First-principles data

- tantalum arsenide (TaAs) (F-43m, No. 216): DFT-PBEsol mean density of states in a window of roughly ±0.2 eV centred on EF 1.125 states/eV per atom, average vF 2.904 10⁵ m/s, relative energy vs. the I41md polymorph 1183 meV per atom
- Al4PN3 (P-43m): PBE+D3(BJ) mean atomic volume 13 A^3/atom
- silicon tetrabromide (SiBr4) (P2_1/c, No. 14), at 0.5 GPa: r2SCAN+D3(BJ) mean atomic volume 32 A^3/atom [expt.: SiBr4 (P21/c) at ambient pressure: volume = 33.91 Å³/atom (147 K, diffraction)]
- zinc cadmium tin oxide ZnCdSn2O6 (R3, No. 146), +3.6% uniaxial strain along [0001]: DFT-PBE cell length a 5.439 angstrom, lattice constant c 15.21 angstrom, theoretical density 6.535 g cm⁻³, nearest-neighbor distance averaged over all atoms 2.080 angstrom, shortest Zn nearest-neighbour distance 2.056 angstrom, longest center-to-vertex distance in the Zn coordination polyhedron 2.056 angstrom